First-principles data

Ca2Mo3N7 in P-421m, wavelength: 555, thickness: 200 by r²SCAN, from the optical spectrum -> Drude plasma frequency 1.75 eV
KNaH2 in Fd-3m, cubic by r²SCAN+rVV10 -> volume 17.7 Å³/atom
ZrSi2-type TiGe2, compare: mixture by RPBE -> volume V from the Hammer–Hansen–Nørskov functional (RPBE) 16.80 Å³/atom, RPBE enthalpy of formation ΔHf at 0 K -0.368 eV atom⁻¹ [experiment: TiGe2 (Fddd): volume = 15.97 Å³/atom (diffraction)]
Th2Si(P2O7)3 in P-1, triclinic by PBEsol -> volume 14.4 Å³/atom
TlAlMo2O8 in P-3m1, trigonal by r²SCAN+rVV10 -> magnetic moment 0.00 Bohr magnetons per atom
Sc2TcSi in Fm-3m by anisotropic Eliashberg theory in PBEsol -> anisotropic Eliashberg Tc 0.2 K
CsTl(NO3)2 in Pmm2, orthorhombic by r2SCAN -> magnetic moment 0.00 Bohr magnetons per atom
GeF3 in R-3 by r2SCAN -> electronic dielectric permittivity εel (r2SCAN meta-GGA) 2.62
orthorhombic LaGaO3 by r2SCAN -> theoretical smallest direct gap 4.51 eV [experiment: band gap = 4.4 eV]
Cs4K2(O2)3 in Amm2 by r2SCAN -> density 4.33 g cm⁻³, energy relative to competing phases 33 meV per atom, cohesive energy Ec 2.91 eV atom⁻¹
CaCu2Ge2 in I4/mmm, tetragonal, pH: 7 by a Pourbaix diagram (r²SCAN, with tabulated energies of ions and oxides) -> aqueous decomposition free energy ΔG_pbx at 1.23 V and pH 7 3.85 eV atom⁻¹, fraction of atoms, not counting oxygen and hydrogen, that pass into solution or the gas phase at pH 7 and a potential of 1.23 V 60 %, volume of oxygen-bearing solid decomposition products relative to the original volume at 1.23 V and pH 7 0.5
CaMgSi in P4/nmm, tetragonal by r2SCAN -> volume 23.3 Å³/atom [experiment: CaMgSi (Pnma): volume = 22.68 Å³/atom (100 K, diffraction)]
Cs2NiVBr6 in Fm-3m by r²SCAN+U+rVV10 -> effective mass of electrons 1.81 mₑ
Re3SnAs3P3 in Fmm2, orthorhombic, element: Sn by a learned potential, harmonic, on a structure that the potential relaxed and DFT didn't -> minimum optical mode frequency at Γ from a machine-learning force field (MLFF, imaginary modes negative) 103 cm⁻¹, ω_max(Γ) (MLIP, no LO-TO splitting) 405 cm⁻¹, lowest vibrational wavenumber among modes that double the unit cell (machine-learned force field, negative when imaginary) 75 cm⁻¹, wavenumber of the largest imaginary mode from a machine-learned force field (written as negative, 0 if absent) 0 cm⁻¹, MLIP maximum phonon frequency 408 cm⁻¹, ⟨ωph⟩ (ML potential) 230 cm⁻¹
NpS3 in P21/m, monoclinic by time-dependent LDA -> energy loss at the strongest EEL peak by time-dependent density functional theory 19.7 eV
CaBiO2Br in I4mm, tetragonal by r2SCAN -> density 6.06 g cm⁻³, energy relative to competing phases 11 meV per atom, cohesive energy Ec 4.39 eV atom⁻¹
Th2Ni2SnBi in P-4m2, tetragonal by PBEsol with the coupling to phonons -> Sommerfeld coefficient 11.20 mJ/(mol K²)
KLiTe in P4/nmm, tetragonal by r²SCAN+rVV10 -> volume 29.4 Å³/atom [experiment: volume = 30.12 Å³/atom (diffraction)]
Li2In3 in P4/nmm, tetragonal by r2SCAN -> planar-surface αs 19 %, Q_LSP (−ε′/ε″) at 532 nm 1.44, R(532 nm) 79 %, visible light transmittance of a film 10 nm thick 18 %, difference in %R between polarizations (λ = 532 nm) 14 points, second-highest principal plasma energy divided by the highest 1
NbSiAs in P4/nmm, tetragonal by PBEsol -> ρ(300 K) 38.6 uOhm cm [experiment: resistivity = 410 μΩ cm (300 K)]
ThAu2 in P6/mmm by PBEsol -> logarithmically averaged phonon energy ħω_log 8.0 meV, λ⟨ω²⟩ 31 meV²
Y3C3SCl in C2/m, wavelength: 633, thickness: 10 by r²SCAN+rVV10, from the optical spectrum -> Drude plasma frequency 4.01 eV
Cs2LiAlH6 in Fm-3m, cubic by r²SCAN+rVV10 -> formation enthalpy -0.33 eV atom⁻¹
LuSbO3 in P4/nmm by r²SCAN+rVV10 -> theoretical band gap 1.08 eV
TiFe6Si in P4/mmm, tetragonal by PBEsol -> phonon-limited resistivity along the most conductive direction at 300 K 30.66 uOhm cm, average transport spin polarization P (phonon scattering only) 3 %, magnitude of the mean phonon-limited current spin polarization 3 %, maximum spin polarization of the phonon-limited current over all directions 15 %
NaZrO(PO4) in C2/c by at 0 K, the Pockels tensor -> largest linear electro-optic coefficient at constant strain 0.00 pm/V, max. n³r^S/ε (ε parallel to the field) 0.00 pm/V, constant-strain EO figure of merit n³r in the most favorable direction 0.0 pm/V
hexagonal Laves phase HfAl2 by r2SCAN -> planar-surface αs 41 %, Q_LSP (−ε′/ε″) at 450 nm 0.02, R(450 nm) 56 %, difference in %R between polarizations (λ = 450 nm) 2 points
CaC4O4 in C2/m, monoclinic by r2SCAN -> formation enthalpy -1.23 eV atom⁻¹
KNa(CN)2 in R-3m, rhombohedral by HSE06 -> theoretical band gap 6.89 eV
Lu3MgPd4 in Im-3m by r²SCAN, from the optical spectrum -> Drude plasma frequency 6.28 eV
TeI in C2/m, monoclinic by r²SCAN+rVV10 with independent particles and HSE06's gap, at long wavelengths -> zero-frequency birefringence at the independent-particle level 0.917, static refractive index in the independent-particle approximation 3.48
Zn2Al3Sb3Se2 in Imm2, orthorhombic by r²SCAN with spin-orbit coupling -> αR (CBM, r2SCAN) 0.20 eV Å, fraction of the CBM spin texture along a single axis (r2SCAN) 54 %, overall single-axis fraction of the CBM spin texture (r2SCAN) 54 %, valley splitting Δv of the valence band edge at the r²SCAN level 0.000 meV